## orthorhombic CaMoO3
r2SCAN results
formation energy per atom: -2.61 eV per atom
observed: formation enthalpy = -296 kcal/mol (298 K)

## chalcopyrite CdSiAs2 (I-42d), (101) surface
r2SCAN results
E_surf: 0.77 J/m^2

## trigonal LiMgAlF6 (P321, No. 150)
diffusion Monte Carlo on cohesion (with LDA's fixed nodes) results
DMC cohesive energy: 5.10 eV per atom

## cubic LiPtZn3 (100) surface (P2_13, No. 198)
r2SCAN results
work function: 3.53 eV

## orthorhombic Ti2VO4 (211) surface (Fdd2, No. 43)
r2SCAN results
E_surf: 1.55 J/m^2

## CdI2-type ZrSe2
r²SCAN+rVV10 results
G-modulus: 24 GPa
Young's modulus: 58 GPa

## orthorhombic ordered MgTe0.75S0.25 (Pmm2, No. 25)
r2SCAN results
computed energy gap: 2.38 eV

## orthorhombic CaFe6Ga6 (Immm, No. 71)
r²SCAN+DMFT at 600 K with a fixed double counting, paramagnetic results
DMFT spectral gap in the paramagnetic state: 0.0 eV
highest DMFT-calculated instantaneous local moment along the quantization axis: 2.26 μB
long-time local moment from DMFT: 1.66 μB

## tetragonal MgGeN2 (I-42d, No. 122)
HSE06 results
computed energy gap: 3.96 eV
observed: MgGeN2 (Pna21): band gap = 4.28 eV (film, optical transmittance)

## Sr3IrN3 (P63/m)
r2SCAN results
G-modulus: 40 GPa
Young's modulus: 101 GPa

## rhombohedral ZnIrF6 (R-3, No. 148)
HSE06 results
computed minimum vertical gap between the valence and conduction bands: 2.11 eV

## cubic InBi (Fm-3m, No. 225), non-spin-polarized
r²SCAN+rVV10 results
atomic volume: 30.1 Å3/atom
observed: InBi (P4/nmm): volume = 29.88 Å³/atom (diffraction)

## CoGa2O4 (Fd-3m), double counting: following, bands: pbesol, kelvin: 600
PBEsol+DMFT at 600 K with no U on the anions, paramagnetic results
DMFT spectral gap in the paramagnetic state: 2.01 eV
largest persistent on-site moment along one axis in the paramagnetic DMFT solution: 2.83 μB
highest DMFT-calculated instantaneous local moment along the quantization axis: 2.86 μB
observed: CoGa2O4 (Fd-3m): optical gap = 3.55 eV (single crystal, melt-grown bulk, ellipsometry)

## tetragonal LiCa2 (P4/nmm, No. 129)
r2SCAN results
bulk modulus: 17 GPa

## monoclinic CaTb3Mn4O12 (12-1) surface (Pm, No. 6)
r2SCAN results
E_surf: 1.25 J/m^2

## Ti4O5 (I4/m)
r2SCAN results
magnetization M: 0.00 Bohr magnetons per atom

## cubic ye'elimite (Ca4Al6O12(SO4))
r2SCAN results
formation energy per atom: -3.08 eV per atom
observed: Ca4Al6O12(SO4) (mainly orthorhombic ye'elimite with minor cubic polymorph, Pcc2): formation enthalpy = -8524 kJ/mol (powder, 298.15 K)

## half-Heusler MnCoSb (110) surface (F-43m, No. 216)
r2SCAN results
work function: 4.31 eV

## monoclinic Ni2PbSi (P2_1/c, No. 14), non-spin-polarized
r2SCAN results
formation energy per atom: -0.16 eV per atom

## triclinic Sr2ScRuO6 (P-1, No. 2)
r2SCAN results
magnetization M: 0.00 Bohr magnetons per atom

## cubic TlLa3O6 (Ia-3, No. 206)
r2SCAN results
formation energy per atom: -2.90 eV per atom

## ZrFeSi (Pnma)
PBEsol+DMFT at 600 K with a fixed double counting, paramagnetic results
DMFT spectral gap in the paramagnetic state: 0.0 eV
DMFT quasiparticle mass enhancement m*/m_b: 2.91
Sommerfeld parameter γ per f.u. in dynamical mean-field theory (DMFT): 35.9 mJ/(mol K²)
highest DMFT-calculated instantaneous local moment along the quantization axis: 2.11 μB
long-time local moment from DMFT: 1.36 μB

## rhombohedral K3Cu3As2 (R-3m, No. 166)
HSE06 results
computed minimum vertical gap between the valence and conduction bands: 2.06 eV
computed band gap with SOC: 2.03 eV

## cubic ordered In0.75Ga0.25Sb (P-43m, No. 215)
r²SCAN+rVV10 results
atomic volume: 31.3 Å3/atom

## monoclinic ScTi2N2 (C2/m, No. 12), double counting: following, bands: r2scan, kelvin: 600
r²SCAN+DMFT at 600 K results
share of the density of states projected onto magnetic ions at the poorer gap edge in dynamical mean-field theory (0 if there is no gap or a wide band sets it): 0.00 %

## tetragonal V5Ge (P4_2/mmc, No. 131), double counting: fixed, bands: pbesol, kelvin: 600
PBEsol+DMFT at 600 K with a fixed double counting results
share of the density of states projected onto magnetic ions at the poorer gap edge in dynamical mean-field theory (0 if there is no gap or a wide band sets it): 0.00 %

## rhombohedral In2GaS (R-3m, No. 166)
r²SCAN+rVV10 results
atomic volume: 22.3 Å3/atom

## trigonal Mg2Al2Se4S (P-3m1, No. 164)
HSE06 results
computed minimum vertical gap between the valence and conduction bands: 2.36 eV

## LiCrGe2O6 (C2/c)
r²SCAN+U results
G-modulus: 59 GPa
Young's modulus: 151 GPa

## α-Bi2Te3, non-spin-polarized
r²SCAN+rVV10 results
atomic volume: 35.1 Å3/atom
observed: Bi2Te3 (R-3m): volume = 33.87 Å³/atom (diffraction)

## Ba4AlSbO8 (Cmmm)
r2SCAN results
G-modulus: 51 GPa
Young's modulus: 132 GPa

## orthorhombic K2LiSb (Cmcm, No. 63)
AFQMC on cohesion (against r²SCAN+rVV10) results
AFQMC correction to the cohesive energy: -0.04 eV per atom